## As2O2S [C2], under biaxial strain of +3% in the (001) plane
PET-MAD-S 1.6+D3(BJ) (machine-learned potential) results
volume: 20 Å³/atom

## FeCo9Pt2 [P3m1]
EAM (force field) results
volume: 12 Å³/atom

## As2O7Sn [P63/m]
SevenNet-0+D3(BJ) (machine-learned potential) results
volume: 15 Å³/atom

## GaSe [Fm-3m]
DFT-HSE06 results
volume: 20 Å³/atom
lab value: GaSe (P63/mmc): volume 24.13 Å³/atom (diffraction)

## C14H12O8S4 [P-1], uniaxial [001] strain of -0.5%
r²SCAN+D3(BJ) results
volume: 11 Å³/atom
lab value: unstrained C14H12O8S4 (P-1): volume 11.43 Å³/atom (100 K, diffraction)

## C7H4F2Se [P21/m]
rVV10 results
volume: 13 Å³/atom

## TaCuAl [Imma]
HISS results
volume: 14 Å³/atom

## HfO14Y4Zr3 [R-3m], under biaxial strain of -3% in the (0001) plane
DFT-PBEsol results
volume: 12 Å³/atom

## VNi [P4/mmm]
DFT-HSE06 results
volume: 11 Å³/atom

## NbOBrI2 [C2/m], at 2 GPa
rev-vdW-DF2 results
volume: 27 Å³/atom

## Cu2GeS4Sr [P3221], uniaxial [11-20] strain of +3%
DFT-r2SCAN results
volume: 21 Å³/atom
lab value: unstrained Cu2GeS4Sr (P32): volume 20.81 Å³/atom (diffraction)

## SbAl3N4 [Cm]
DFT-r2SCAN results
volume: 14 Å³/atom

## NbS5Ta [Pm]
DFT-PBEsol results
volume: 24 Å³/atom

## GaInO3 II
MACE-MPA-0 (machine-learned potential) results
volume: 12 Å³/atom
lab value: volume 11.42 Å³/atom (diffraction)

## Cd2MgSSe2 [Imm2]
vdW-DF2 results
volume: 29 Å³/atom

## HfTi3CN2 [P1], -2.4% uniaxial strain along [100]
DFT-HSE06 results
volume: 11 Å³/atom

## Ta2W3Ni [C2], at 8 GPa
SevenNet-l3i5 (machine-learned potential) results
volume: 16 Å³/atom

## Fe3NiPt2 [C2/m]
EAM (force field) results
volume: 12 Å³/atom

## AgBaMg2Si [I4mm]
SevenNet-0 (machine-learned potential) results
volume: 26 Å³/atom

## GeLu [Cmcm]
MS-PBEl results
volume: 21 Å³/atom

## La2SnI2 [R-3m]
rVV10 results
volume: 40 Å³/atom

## MoNbS4 [Pmma]
GFN1-xTB (tight binding) results
volume: 17 Å³/atom

## InGa5Sb3As3 [Pmm2]
DFT-PBEsol results
volume: 26 Å³/atom

## PdAu5Cu4 [Cmmm]
HSEsol results
volume: 15 Å³/atom